Q: What does DFT-PBE give for silicon dioxide in P6₂22, no. 180 (-3% (0001) biaxial strain, out-of-plane dimension fixed)?
A: The E_strain is 20.85 meV per atom and the average in-plane normal stress (+ tensile, − compressive) is -8.235 GPa.

Q: What does rev-vdW-DF2 give for Mo₃SnS₈ in Pmm2, no. 25?
A: The atomic volume is 19.1 Å³ per atom.

Q: What does GW (G0W0 from PBEsol) give for VCoSi in F-43m (-3% biaxial strain in the (001) plane)?
A: The calculated direct band gap is 1.513 eV.

Q: What does MS2 give for Ta₂MoN₃ in P6̄, no. 174?
A: The electronic density of states near the Fermi level (within about 0.2 eV) is 0.416 states/eV per atom.

Q: What does PET-MAD-S 1.6+D3(BJ) (machine-learned potential) give for ordered SrClBr₀.₅I₀.₅ in R3m, no. 160 (under biaxial strain of +2.4% in the (0001) plane)?
A: The atomic volume is 34.0 Å³ per atom.

Q: What does PET-OMat-S (machine-learned potential) give for Mo₄AlSe₈ in F4̄3m, no. 216?
A: The VRH shear modulus G is 41.55 GPa, the E_Hill is 105.2 GPa, the elastic constant C11 is 123.6 GPa, the elastic constant C12 is 50.56 GPa, the elastic constant C44 is 45.30 GPa and the polycrystalline Poisson's ratio ν (Hill average) is 0.266.

Task: estimate the PBE+D4 result for LiICl₂ in R3̄m, no. 166 (pressure: 3 GPa).
Answer: calculated band gap 1.11 eV

Q: What does DFT-r2SCAN give for L10 NiFe in P4/mmm, no. 123 (pressure: 3 GPa)?
A: The magnetization M is 1.70 μ_B/atom.
Measurements on Fe0.5Ni0.5 (alloy, Fm-3m) at ambient pressure find a saturation moment per atom of 1.69 μB (experimental value quoted from Swartzendruber et al.).

Task: estimate the PET-OMat-S (machine-learned potential) result for Sc₂GaN₃ in I4/mmm, no. 139 (uniaxial strain ε = -3.6% along [001]).
Answer: E_strain 12.65 meV per atom and uniaxial normal stress (compression negative) -10.70 GPa

Task: estimate the DFT-PBEsol result for a sheet of CaSnO2.
Answer: ionization potential 3.73 eV

Q: What does DFT (LDA) give for omeiite (OsAs₂)?
A: The VRH shear modulus G is 130.9 GPa, the E_Hill is 320.1 GPa, the polycrystalline Poisson's ratio ν (Hill average) is 0.223, the polycrystalline longitudinal sound velocity is 5.705 km s⁻¹ and the transverse wave speed cT in a polycrystalline solid is 3.407 km s⁻¹.

Task: estimate the DFT-PBEsol result for AgCuPdSn in R3m (at 9 GPa).
Answer: atomic volume 15.0 Å³ per atom

Task: estimate the DFT-PBE result for LiCuZrS₃ in Cmcm, no. 63 (under biaxial strain of +1.5% in the (001) plane).
Answer: a-axis lattice constant 3.709 Å, lattice constant b 12.53 Å, lattice parameter c 9.736 Å, ρ 3.784 g cm⁻³, average nearest-neighbour interatomic distance 2.425 Å and shortest S nearest-neighbour distance 2.276 Å

Q: What does HSE06@PBE give for LiZn₅O₃F₅ in R3m, no. 160?
A: The calculated band gap is 3.78 eV.

Task: estimate the DFT-PBE result for alpha-lithium aluminum oxide.
Answer: a-axis lattice constant 2.830 Å, lattice parameter c 14.36 Å, ρ 3.298 g cm⁻³, average nearest-neighbour interatomic distance 1.981 Å, shortest Al nearest-neighbour distance 1.932 Å and d_max from Al to its first coordination shell 1.932 Å
In experiments on it, a = 2.799, c = 14.18 Å and the density is 3.41 g/cm³ (α).

Q: What does DFT-PBE give for RuCoPtIr in P4mm, no. 99 (at the lattice parameters of RuCoPtNi)?
A: The electronic density of states near the Fermi level (within about 0.2 eV) is 1.081 states/eV per atom, the Fermi velocity averaged over the Fermi surface is 3.903 10⁵ m/s, the spin polarization near the Fermi level is -17.86 % and the maximum local spin moment is 1.092 μB.